DFT-r2SCAN gives Ba₄Ag₃Au (space group Pmm2, No. 25) a states at Fermi level with spin-orbit coupling of 0.76 per eV per atom.

r²SCAN+rVV10 predicts that C₈H₁₆N₂NiS₂ (space group C2/c, No. 15) has a volume of 8.5 Å³/atom. When it is measured, the volume is 8.81 Å³/atom (296 K, diffraction).